Calculated properties

GGA-PBEsol predicts that YMo2B6 in P6/mmm, No. 191 has a bulk modulus of 262 GPa.

GGA-PBEsol gives Mg2PbHgTe4 in P3m1, No. 156 a formation energy of -0.5 eV per atom.

r²SCAN predicts that Ga5SbAs4 in I-4m2, No. 119 has a computed smallest direct gap of 0.584 eV.

GGA-PBEsol gives Ga7P5Sb2 in R3m, No. 160 a lowest optical phonon at the zone centre (negative if imaginary) of 31.21 cm⁻¹, a mean lattice thermal conductivity at 300 K of 19.22 W/(m K), a lattice thermal conductivity across the c axis at 300 K of 23.10 W/(m K), a lattice thermal conductivity along the c axis at 300 K of 11.47 W/(m K) and a mean lattice thermal conductivity at 300 K with a single isotope of each element of 19.86 W/(m K).

r²SCAN0 gives sinoite (disilicon dinitride oxide) (+1.12% shear strain between [001] and [100]) a computed smallest direct gap of 7.642 eV.

PET-MAD-S 1.6 (machine-learned potential) predicts that BaCaTe2 in R3m, No. 160 has a volume of 38 Å³ per atom.

In the lab, HfO2 (P21/c) at ambient pressure shows a volume of 11.53 Å³/atom (diffraction). DFT-LDA predicts that tetragonal hafnium dioxide (at 2.5 GPa) has a volume of 10 Å³ per atom.

N12 gives Ta5NbN6 in P-6, No. 174 a computed band gap of 0.0 eV.

PBEsol+DMFT gives CaTiN2 in I-42d, No. 122 (on the lattice of CaSnN2) a computed band gap of 3.1 eV.

PET-MAD-S 1.6 (machine-learned potential) gives In5Al3P8 in R3m a shear modulus (Hill average) of 35.64 GPa, a Young's modulus (Hill average) of 91.41 GPa, an elastic constant C11 of 124.2 GPa, an elastic constant C12 of 47.21 GPa, an elastic constant C13 of 37.00 GPa and an elastic constant C33 of 139.3 GPa.

r²SCAN gives LuZnSn2 in P4/nmm, No. 129 a lowest optical phonon at the zone centre (negative if imaginary) of 43.95 cm⁻¹.

PET-MAD-S 1.6 (machine-learned potential) gives SrMgO4 in C2, No. 5 (remark: without LO-TO splitting) a highest zone-center phonon of 871 cm⁻¹.

r²SCAN gives RbLiCl2 in P4/nmm, No. 129 a formation energy of -2.2 eV per atom.

GGA-PBEsol gives Y3NiIn2Al3 in P-62m, No. 189 a phonon-limited resistivity at 300 K of 30 μΩ cm.

Measurements on unstrained SiO2 (P42/mnm) find an optical gap of 8.75 eV (single crystal, 290 K, optical absorption threshold). PBEsol+D3(BJ) predicts that silicon(IV) oxide in C2, No. 5 (-2.4% biaxial strain in the (010) plane) has a computed smallest direct gap of 5.813 eV.

DFT-LDA predicts that Cd2STe in Pmn21, No. 31 (at 0.5 GPa) has a volume of 28 Å³ per atom.

GGA-PBEsol gives Sr2TaNO3 in Cmcm, No. 63 (remark: without LO-TO splitting) a highest zone-center phonon of 980 cm⁻¹.

r²SCAN0 predicts that GaB2NAs2 in P3m1, No. 156 has a computed smallest direct gap of 1.624 eV.

MEAM (force field) gives rock-salt aluminium nitride (+1.2% biaxial strain in the (001) plane) an energy relative to the unstrained cell of 3.796 meV/atom and a mean in-plane stress, positive in tension of 5.708 GPa.

In the lab, unstrained Ru (P63/mmc) shows a volume of 13.55 Å³/atom (diffraction). PET-OMAD-S (machine-learned potential) gives elemental ruthenium (-3% uniaxial strain along [11-20]) a volume of 13 Å³ per atom.

MACE-MPA-0 (machine-learned potential) predicts that BaLaNiO4 in I4mm, No. 107 (remark: without LO-TO splitting) has a highest zone-center phonon of 463 cm⁻¹.

GGA-PBEsol predicts that BaSnTe2 in R-3m, No. 166 has an electron effective mass of 0.19 electron masses.

HISS gives LuScIn4S8 in C2/m, No. 12 (-3% biaxial strain in the (010) plane, other dimensions held) a density of states within about 0.4 eV of the Fermi level of 0.305 states/eV per atom, an energy relative to the unstrained cell of 19.97 meV/atom and a mean in-plane stress, positive in tension of -4.748 GPa.

PBEsol+SOC predicts that Mn5Pt in Cmmm (remark: doubtful: the run may have ended in a false, metastable or unconverged electronic or spin state) has a density of states within about 0.2 eV of the Fermi level of 1.578 states/eV per atom, a largest spin moment on one atom of 0.515 μB and a largest orbital moment on one atom, in size of 0.015 μB.